In3Sn (space group Cmmm), +1.5% biaxial strain in the (010) plane / PBE / V/N 28 Å3/atom
Ga2N4ScY (space group P2/m) / PET-OMat-S (machine-learned potential) / V/N 11 Å3/atom
ZrGa2-type Al2Ti, +1.2% uniaxial strain along [100] / MEAM (force field) / V/N 17 Å3/atom [observed: unstrained Al2Ti (Cmmm): volume 16.09 Å³/atom (diffraction)]
BaSrPt2As2 (space group P-3m1), -3% uniaxial strain along [11-20] / PBE / V/N 26 Å3/atom
Al3As2P (space group P3m1) / PET-OMat-S (machine-learned potential) / V/N 23 Å3/atom
La2FeAlO6 (space group P4/mmm), at 5 GPa / CHGNet 0.3.0 (machine-learned potential) / V/N 11 Å3/atom
AlGa7P8 (space group P-4m2), -1.2% biaxial strain in the (001) plane / r2SCAN+D3(BJ) / V/N 20 Å3/atom
Hf2WSiO8 (space group R3m) / PET-OMat-S (machine-learned potential) / V/N 26 Å3/atom
corundum-type dititanium trioxide (space group R-3c) / MACE-MPA-0 (machine-learned potential) / V/N 11 Å3/atom [observed: volume 10.53 Å³/atom (diffraction)]
orthorhombic tridymite (SiO2) (space group C2221), +0.75% uniaxial strain along [100] / WC / V/N 14 Å3/atom [observed: unstrained SiO2 (C2221): volume 15.08 Å³/atom (diffraction)]
zirconium(IV) silicate (space group P-4m2) / SevenNet-0 (machine-learned potential) / V/N 10 Å3/atom [observed: ZrSiO4 (I41/amd): volume 10.91 Å³/atom (diffraction)]
CMoNTi3 (space group Imm2), -3% uniaxial strain along [010] / r2SCAN / V/N 13 Å3/atom
Be2Pd3 (space group Fmmm) / PBE (remark: doubtful: it relaxed to a cell whose proportions differ from the given one's by over 8%) / V/N 12 Å3/atom
strontium hafnium oxide (space group P4/mbm), -0.75% uniaxial strain along [110] / PBEsol / V/N 13 Å3/atom
Sc6MgCdC2 (space group Fm-3m), +3% biaxial strain in the (001) plane / PBEsol / V/N 19 Å3/atom
GeN4O2Si2Ti (space group P1), +2.4% uniaxial strain along [010] / PBEsol / V/N 13 Å3/atom